{"formula": "AsCTi₂", "sg": "#194", "case": "nonmagnetic calculation", "xc": "r2SCAN", "volume per atom [Å³ per atom]": 13}
{"formula": "2H-MoS₂", "experimental value": "volume = 17.73 Å³/atom (diffraction)", "xc": "r2SCAN+rVV10", "volume per atom [Å³ per atom]": 18}
{"formula": "BaSrAl4O8", "sg": "P21", "xc": "r2SCAN", "net magnetic moment μ [Bohr magnetons per atom]": 0.0}
{"formula": "lanthanum zinc arsenide LaZn₃As₃", "sg": "#62", "xc": "HSE06", "calculated minimum direct band gap [eV]": 0.58}
{"formula": "cesium sodium aluminum fluoride Cs₂NaAl₃F₁₂", "sg": "#166", "xc": "r2SCAN", "shear elastic modulus [GPa]": 27, "Young's modulus of elasticity [GPa]": 70}
{"formula": "lanthanum thorium silicide LaTh₂Si₆", "sg": "#141", "xc": "r2SCAN", "shear elastic modulus [GPa]": 41, "Young's modulus of elasticity [GPa]": 108}
{"formula": "RhCu₈ intermetallic", "sg": "#139", "case": "(1 1 0) surface", "xc": "r2SCAN", "surface energy per unit area [J/m2]": 1.8}
{"formula": "Fe₃GaAl₂ intermetallic", "sg": "#123", "case": "(1 0 3) surface", "xc": "r2SCAN", "surface energy per unit area [J/m2]": 1.5}
{"formula": "MnRuGa₂ intermetallic", "sg": "#123", "xc": "r2SCAN", "shear elastic modulus [GPa]": 63, "Young's modulus of elasticity [GPa]": 167}
{"formula": "AgMg2AlSe4", "sg": "Pmn21", "xc": "r2SCAN", "net magnetic moment μ [Bohr magnetons per atom]": 0.0}
{"formula": "ordered Hg₀.₅Zn₀.₅Te₀.₂₅S₀.₇₅", "sg": "#5", "xc": "G0W0 from r2SCAN (with r2SCAN's spin-orbit coupling added)", "smallest direct bandgap in single-shot GW (G₀W₀) with spin–orbit effects [eV]": 1.35, "calculated minimum direct gap minus fundamental gap from G0W0 with spin-orbit coupling [eV]": 0.00}
{"formula": "yttrium hafnium nitride Y₂Hf₂N₃", "sg": "#12", "xc": "r2SCAN", "calculated band gap Eg [eV]": 0.0}